* Mg₄Ir₂GeSi [No. 187], (112̄0) surface plane, film 4.2 angstroms in thickness: r²SCAN+SOC density of electronic states g(E) within roughly 0.2 eV on either side of the Fermi level 0.576 states/eV per atom
* Ga₂Te₅ [No. 87], Sn replacing Te (4-fold site), substituted fraction x = 1/20: DFT-LDA calculated maximum gap around the Fermi energy 0.742 eV, calculated HOMO-LUMO energy gap ΔEHL 0.742 eV [measured: Ga2Te5 (I4/m): smallest direct gap = 1.36 eV (film, optical absorption corrected for scattering)]
* SrMn₂C₂ [No. 139]: DFT (r2SCAN) lattice parameter a 3.478 angstrom, c lattice constant 11.15 angstrom, crystallographic density Dx 5.455 g/cc, average nearest-neighbor distance 2.204 angstrom, separation of the closest pair of atoms 1.989 angstrom
* CaPtAl₃ [No. 42]: BLYP atomic volume 20.9 Å^3/atom
* AlBN2 [C222], O substituting for N (next to 4 B), under +3% of biaxial strain in the (110) plane ({100} on the underlying cubic axes), 1 in 16: hybrid DFT (HSE06) (remark: doubtful) total spin moment per cell 0.000 μB, maximum local spin moment 0.000 μB
* SrPdSb [I41md]: r²SCAN+D3(BJ) density of electronic states g(E) within roughly 0.4 eV on either side of the Fermi level 0.414 states/eV per atom
* Mg₂ZrO₄ [No. 141], Au replacing Mg, substituted fraction x = 1/8: DFT (r2SCAN) lattice parameter a 6.143 angstrom, c lattice constant 8.782 angstrom, doped-site bond distance d_avg, averaged over the 6 nearest neighbours 2.318 angstrom, change in cell volume per atom 3.007 %
* SrIr₂Si₂ [No. 139], neutral Si-on-Ir antisite defect, calculated in a cell of 45 atoms: DFT (r2SCAN) average outward movement of the atoms coordinating the defect site 0.050 angstrom, largest atomic shift in the host crystal 0.050 angstrom
* Cs₂GeBr₃Cl₂I [No. 8]: DFT (r2SCAN) mean Cl NN distance 2.310 angstrom, mean Br NN distance 2.516 angstrom
* Fe4Al3 [I4/mmm], (001) surface, 9.8 Å film: DFT (r2SCAN) WF 3.80 eV
* SnGe₅ [No. 20], N replacing Ge (site 2 of 4), substituted fraction x = 1/20: DFT (r2SCAN) ΔE_sub 2.39 eV
* Hf₂Zr₂N₃ [No. 8], S replacing N (site 3 of 6), substituted fraction x = 1/18: DFT (r2SCAN) density of electronic states g(E) within roughly 0.4 eV on either side of the Fermi level 0.415 states/eV per atom
* MgO [Fm-3m], Co substituting for Mg, 1 in 27: hybrid DFT (HSE06) (remark: doubtful: it includes the strain energy of another functional's geometry) ΔE_sub 2.82 eV
* Bf-TiB, (100) surface plane, film 9.8 angstroms in thickness: rMS-RPBEl (remark: doubtful: it includes the strain energy of another functional's geometry) E_surf 3.23 J/m^2
* NbW₃SSe₇ [No. 6]: HISS density of electronic states g(E) within roughly 0.4 eV on either side of the Fermi level 0.258 states/eV per atom
* MnNi₃Ga₂ [No. 164], (101̄0) surface plane, film 7.0 angstroms in thickness: DFT (r2SCAN) E_surf 1.80 J/m^2